According to HSE06, V3Co (space group Pm-3n) (-1% uniaxial strain along [001]) has a calculated band-gap energy of 0.00 eV.
At the PBEsol+DMFT level, Fe₄NiPd₂Rh (space group P4/mmm) shows a calculated band-gap energy of 0.00 eV.
According to HSE06+D3, Ge₂H₆O₂S (space group Cmcm) (-0.75% uniaxial strain along [010]) has a calculated band-gap energy of 4.22 eV.
At the QSGW level, PbPdZr (space group F4̄3m) (on the lattice of TiPdPb) shows a calculated band-gap energy of 0.68 eV.
According to HSEsol, Cu₄In₂SbSn (space group Pm) has a calculated band-gap energy of 0.00 eV.
According to r2SCANh, Rb2PbF2I4 (space group I4/mmm) (on the lattice of Cs2PbF2I4) has a calculated band-gap energy of 1.26 eV.
At the r2SCAN+SOC level, O₂₉W₁₀ (space group P2/m) (+3.6% shear strain between [001] and [010]) shows a calculated band-gap energy of 0.00 eV.
According to PBEsol, Mg₂MnO₆W (space group P2₁/c) (spins ferromagnetic) has a calculated band-gap energy of 0.00 eV.
Experimentally, unstrained MnCo2Ge (L21 Heusler, Fm-3m) has a band gap of 0 eV (metallic, no gap). According to PBEsol, MnCo2Ge (space group Fm-3m) (+1.5% biaxial strain in the (001) plane) has a calculated band-gap energy of 0.00 eV.
At the vdW-DF-C09 level, CCl3F3Si (space group C2/m) shows a calculated band-gap energy of 6.28 eV.
At the HSE06+D3 level, Al2TeS4 (space group C2/m) shows a calculated band-gap energy of 2.48 eV.
According to DSH, BrOTl (space group Pmmn) has a calculated band-gap energy of 2.12 eV.
In experiments on unstrained SZn (4H, P63mc), the band gap is 3.85 eV. According to r2SCAN, 4H-SZn (+5.4% shear strain between [0001] and [1-100]) has a calculated band-gap energy of 2.64 eV.
According to PBE0, Ag₂InLaO₂Se₂ (space group P4mm) (on the lattice of LaAg2BiO2Se2) has a calculated band-gap energy of 0.53 eV.
Experiment gives W0.75Mo0.25S2 (alloy, P63/mmc) a band gap of 2.27 eV (1 layer, 300 K, scanning tunnelling spectroscopy). At the HSE06 level, ordered W₀.₇₅Mo₀.₂₅S₂ (space group Imm2) (at 8 GPa) shows a calculated band-gap energy of 1.09 eV.
According to r2SCAN+D3(BJ), As₃B₅PSb (space group R3m) (-0.5% biaxial strain in the (0001) plane) has a calculated band-gap energy of 0.57 eV.
According to PBEsol, WPt5 (space group P4/mmm) has a calculated band-gap energy of 0.00 eV.
In the lab, unstrained NbSe2 (P63/mmc) shows a band gap of 0 eV (a metal, no gap). According to HSE06+D3(BJ), 1T-NbSe₂ (-1.2% uniaxial strain along [11-20]) has a calculated band-gap energy of 0.00 eV.
At the PBEsol level, F₆MgSn (space group Fm3̄m) shows a calculated band-gap energy of 4.90 eV.
According to DD-PBE0, SSe₂ (space group P2₁) (-1.2% biaxial strain in the (001) plane) has a calculated band-gap energy of 2.54 eV.
At the r2SCAN+rVV10 level, Au₉CuNi₂ (space group Cmmm) shows a calculated band-gap energy of 0.00 eV.
At the GW (G0W0 from PBE) level, InIr₂Sc (space group Fm3̄m) shows a calculated band-gap energy of 0.00 eV.
At the HISS level, C₂H₄N₂NiSe₄ (space group P2₁/c) (on the lattice of C2H4N2NiS4) shows a calculated band-gap energy of 2.98 eV.
At the HSE06 level, Cd₂Hg₃S₆Zn (space group Cm) (at 8 GPa) shows a calculated band-gap energy of 1.55 eV.